Simulation summary

crystal, space group, system, lab value, functional, average volume per atom [A^3/atom]
Sc8Hf6N9, R-3m, -, -, r2SCAN meta-GGA, 13.9
Mo3CH3, P3m1, -, -, r2SCAN meta-GGA, 8.5
BaCuScTe2S, Cmcm, -, -, HSE06+D3, 24.7
In, Pm-3n, -, In (I4/mmm): volume = 25.49 Å³/atom (diffraction), r²SCAN+rVV10, 26.4
CuAlSi2TeSe5, P2, -, -, r²SCAN+rVV10, 24.0
β-CaB4O7, -, -, -, r2SCAN meta-GGA, 8.1
TaMo7Ge16, I4/mmm, -, -, r2SCAN meta-GGA, 15.2
TaCuAs2, Pnma, no spin, -, r2SCAN meta-GGA, 16.9
MnNiAl2, P4/mmm, -, -, r2SCAN meta-GGA, 12.7
Zn2InGa2As3Te2, Imm2, -, -, r²SCAN+rVV10, 25.8
Al3O3(PO4), P21/c, -, -, r2SCAN meta-GGA, 9.8
Ba7Ca8SnO16, Pmc21, -, -, r²SCAN0, 17.4